Computed values

LaH2I [R-3m], 2D slab, layer count 2 | SevenNet-0+D3(BJ) (machine-learned potential) | cleavage energy 0.24 J m-2
Sb2SSe2 [R3m], 2D slab, layer count 3 | rVV10 (remark: doubtful) | EA 5.97 eV
Mg3Y3CuSi2 (10-10) [P-62m], film thickness 18.5 Å | HSE06 (remark: doubtful: it includes the strain energy of another functional's geometry) | surface formation energy 1.35 J m-2
CrTa2NbC4 [R3m] | PBEsol | electronic DOS in a window of about ±0.4 eV centered on the Fermi energy 0.434 states/eV per atom | spin polarisation in the vicinity of the Fermi level 18.32 % | highest spin magnetic moment among all atomic sites 1.561 μB
FeZn2 (001) [I4_1/amd], film thickness 21.8 Å | HSEsol (remark: doubtful) | workfunction 4.38 eV
VPt14Ni [P4/mmm], neutral hydrogen at an interstitial site (H(i)), 32-atom supercell, referenced to the pure elements | PBEsol (remark: doubtful: this method may have relaxed the cell to another structure than the given one) | defect formation enthalpy ΔHf 0.30 eV
antiferrodistortive SrTiO3, substitutional selenium on the titanium site (Se(Ti)), substitution level 1/8 | SOGGA | substitution energy E_sub 8.15 eV
ordered Hf0.5Ti0.5B2 [I-4m2], substitutional niobium on the titanium site (Nb(Ti)), substitution level 1/9 | HSE06 (remark: doubtful: it includes the strain energy of another functional's geometry) | substitution energy E_sub 0.44 eV
ordered Mg0.4Cd0.4Hg0.2S0.2Se0.8 [Pm] | PET-MAD-S 1.6 (machine-learned potential) | formation enthalpy -0.96 eV/atom
post-perovskite MgGeO3, substitutional silver on the magnesium site (Ag(Mg)), substitution level 1/6 | PBEsol | total spin moment per cell 1 μB | highest spin magnetic moment among all atomic sites 0.411 μB
HfIn7Bi8 [Imm2], dopant pair: middle | PBEsol | d_min(Hf–Hf) 3.976 Å
BaMnIrAs2 [I-4m2], neutral Mn-on-Ir antisite, 25-atom cell, from the pure elements | r²SCAN (remark: not the ground state) | defect formation enthalpy ΔHf -0.31 eV
MgV2O4 [I4_1/amd] | HSE06 (remark: not the ground state) | highest spin magnetic moment among all atomic sites 1.677 μB; vs measured: ordered moment = 0.7 μB (for V, neutron diffraction)
CuI2O6 [P2_1/m], neutral native copper interstitial (Cu(i)), periodic cell with 36 atoms | DD-RSH-CAM (remark: doubtful) | calculated maximum gap around the Fermi energy 2.185 eV
Hf4AlC3 [P6_3/mmc], substitutional nitrogen on the carbon site (N(C)) (site 1 of 2), doped with 4.17% nitrogen | r2SCAN-L | electronic DOS in a window of about ±0.4 eV centered on the Fermi energy 0.223 states/eV per atom
TiNbAlN [P-6m2], neutral missing titanium atom (v(Ti)), periodic cell with 32 atoms | LDA | electronic DOS in a window of about ±0.4 eV centered on the Fermi energy 0.461 states/eV per atom